tetragonal Hf2Ge (I4/mcm), (001) in-plane biaxial strain of -1% by GGA-PBE => strain normal to the (001) plane 0.592 %
rhombohedral Al5NP2As2 (R3m) by MACE-MPA-0 (machine-learned potential) => shear modulus (Hill average) 21.95 GPa, Young's modulus (Hill average) 60.93 GPa, elastic constant C11 105.3 GPa, elastic constant C12 84.26 GPa, elastic constant C13 65.36 GPa, elastic constant C33 190.7 GPa
HgZnS2 (P2), -1.2% uniaxial strain along [001] by PET-OMAD-S (machine-learned potential) => volume 19.7 Å³ per atom
rhombohedral AuSbTeSe (R3m) by PET-OMAD-S (machine-learned potential) => lowest optical phonon at the zone centre (negative if imaginary) 84.28 cm⁻¹
InVC2 (P63mc) by GGA-PBEsol => calculated smallest direct gap 1.307 eV
tetragonal RuAg (P4/mmm) by GGA-PBEsol (remark: without LO-TO splitting) => highest zone-center phonon frequency 215 cm⁻¹
NaCl-type tin monophosphide, -4.5% [001] uniaxial strain, lateral dimensions fixed by vdW-DF2 => density of states within about 0.2 eV of the Fermi level 0.394 states/eV per atom, uniaxial stress, positive in tension -5.946 GPa
NiAsP3 (P-1) by GGA-PBE => net magnetic moment 0.00 μB per atom
monoclinic La2NiSnO6 (P21/c), (001) plane strained biaxially by +1.5%, remaining dimensions unchanged by r²SCAN => net magnetic moment 0.20 μB per atom
monoclinic BiSbS3 (Cm) by r2SCAN+D3(BJ) (remark: doubtful: it includes the strain energy of another functional's geometry) => formation energy -0.37 eV per atom
NbTiC2 (P4/mmm) by r2SCAN+SOC => calculated band gap 0.00 eV
tetragonal Nb3P (I-42m), pressure: 5 GPa by PET-OMat-S (machine-learned potential) => volume 16.3 Å³ per atom
orthorhombic RuNbO4 (Cmmm) by GGA-PBEsol => net magnetic moment 0.00 μB per atom
ZnF2 (Fm-3m) by r²SCAN => density 5.515 g/cm³, mean distance to the nearest neighbour 2.162 Å, lattice constant a 4.993 Å, shortest distance from Zn to another atom 2.162 Å [expt.: ZnF2 (P42/mnm): density 4.95 g/cm³ (298 K)]
rhombohedral Ga5Al2P2As5 (R3m), +3% [1-100] uniaxial strain, lateral dimensions fixed by GGA-PBE => energy relative to the unstrained cell 7.716 meV/atom, uniaxial stress, positive in tension 3.658 GPa
orthorhombic MnNiSnO4 (Imma) by PBE+U => net magnetic moment 0.00 μB per atom
trigonal ScBN2 (P3m1) by GGA-PBEsol => hole mass (harmonic mean over directions) 0.974 m_e
ZrSSe, ultrathin sheet by PET-OMat-S (machine-learned potential) => mean in-plane Young's modulus of the sheet 64.33 N/m
tetragonal magnesium tin nitride (I-42d) by MACE-MPA-0 (machine-learned potential) => shear modulus (Hill average) 57.24 GPa, Young's modulus (Hill average) 151.2 GPa, elastic constant C11 176.8 GPa, elastic constant C12 116.8 GPa, elastic constant C13 122.7 GPa, elastic constant C33 192.4 GPa
trigonal YScGaN3 (P3m1), (0001) plane strained biaxially by +1.5%, remaining dimensions unchanged by GGA-PBE => mean electron effective mass 0.39 electron masses
sodium chloride by PBEsol+D3 => volume 21.7 Å³ per atom [expt.: volume 22.42 Å³/atom (295 K, diffraction)]
tetragonal VMnAs (P4/nmm), (100) in-plane biaxial strain of +0.75% by PET-OMat-S (machine-learned potential) => volume 14.3 Å³ per atom [expt.: unstrained VMnAs (P4/nmm): volume 14.97 Å³/atom (diffraction)]
B1 yttrium antimonide by r²SCAN => volume 29.9 Å³ per atom [expt.: volume 29.28 Å³/atom (diffraction)]
W2MoGe3Si3 (I4mm), +2% biaxial strain in the (001) plane by LDA (remark: doubtful: the average over energy may be far from the value at the Fermi level itself, and can even change the other way) => density of states within about 0.2 eV of the Fermi level 0.164 states/eV per atom